DFT results

Y$_6$Tl$_2$SiC (Fm$\bar{3}$m) / GGA-PBEsol / highest zone-centre vibration of the computed cell: 427.2 cm⁻¹
Si2P2O (Cmc21), (010) surface, 12.7 Å film / SevenNet-0 (machine-learned potential) / surface energy: 0.51 J/m²
fcc Ni(001) surface, 10.6 Å film / DFT-LDA (remark: doubtful) / density of states at the Fermi level: 1.850 states/eV per atom
Ba2IrO4 (I4/mmm), neutral O interstitial, 35-atom cell / r2SCAN+D3(BJ)-ATM / density of states within about 0.4 eV of the Fermi level: 0.560 states/eV per atom
LiBC(11$\bar{2}$0) surface (P6$_3$/mmc), 5.5 Å film / DFT-LDA / electron affinity: 3.68 eV
α-quartz SiO$_2$(0001) surface, 9.1 Å film / r²SCAN (remark: doubtful: it includes the strain energy of another functional's geometry) / surface energy: 2.57 J/m² [lab value: SiO2 (quartz, P3121): mean surface energy 0.78 J/m² (powder)]
MoN (P6$_3$/mmc) / SevenNet-l3i5 (machine-learned potential) / volume: 10.2 Å³ per atom [lab value: MoN (P63mc): volume 10.01 Å³/atom (diffraction)]
CoNi$_2$Si$_6$ (Immm) / r²SCAN / density of states within about 0.2 eV of the Fermi level: 0.126 states/eV per atom
Zr$_3$CN$_2$(10$\bar{1}$0) surface (P$\bar{3}$m1), 11.3 Å film / RPBE / work function: 3.38 eV
CdCl$_2$ (R$\bar{3}$m), nanosheet, 1 layer / PBEsol+D3(BJ) (remark: doubtful: it includes the strain energy of another functional's geometry) / energy of formation: -1.11 eV per atom
HfTiN$_2$Br$_2$ (P2$_1$/m) / DFT-LDA (remark: doubtful) / hole mass (harmonic mean over directions): 0.446 m_e
Cd$_5$Se$_4$S (F222) / HSE06@PBE / computed band gap: 1.33 eV
SnBiSbTe$_4$ (R3m), neutral tin vacancy ($\mathrm{V_{Sn}}$), 28-atom cell, from the pure elements / DFT-LDA (remark: doubtful: it includes the strain energy of another functional's geometry) / defect formation energy: 1.56 eV
Fe$_2$PtNi(110) surface (Pmmm), 4.2 Å film / GGA-PBEsol / surface energy: 2.21 J/m²
Ta$_2$WMoSi$_8$ (Cmm2) / r2SCAN+rVV10 (remark: doubtful: it includes the strain energy of another functional's geometry) / energy of formation: -0.40 eV per atom
Zn3GeO4 (R3m), neutral Zn vacancy (site 3 of 3), 32-atom cell / rev-vdW-DF2 / mean outward shift of the defect site's first shell of neighbours: 0.177 Å
wurtzite HgTe(10$\bar{1}$0) surface, 12.0 Å film / GGA-PBEsol / mean distance to the nearest neighbour: 2.773 Å / distance between the film's outermost nuclei: 9.798 Å / shortest distance between two atoms: 2.711 Å
CuPt-ordered In$_2$SbAs (R3m) / DFT-LDA (remark: doubtful: it includes the strain energy of another functional's geometry) / energy of formation: -0.12 eV per atom
Mg3Sn (Pm-3m), neutral Sn-on-Mg antisite, 32-atom cell / r²SCAN / mean outward shift of the defect site's first shell of neighbours: 0.032 Å / largest shift of a host atom: 0.093 Å
Al6C3SeS2 (P31m), (10-10) surface, 5.2 Å film / HSEsol / computed smallest direct gap: 1.559 eV
Cd$_2$ZnSe$_3$(100) surface (I$\bar{4}$m2), 8.5 Å film / PBE+D3(BJ) / computed smallest direct gap: 1.608 eV [lab value: bulk Cd2ZnSe3 (alloy, P63mc): band gap 1.99 eV (295 K, photoluminescence)]
Li$_3$Cl$_2$I (I4/mmm) / r²SCAN / volume: 20.5 Å³ per atom
AlIn5As6 (Cm), (010) surface, 6.4 Å film / GGA-PBEsol / surface energy: 0.60 J/m²
MgInAlO$_4$ (R3m) / MACE-MPA-0 (machine-learned potential) / volume: 11.5 Å³ per atom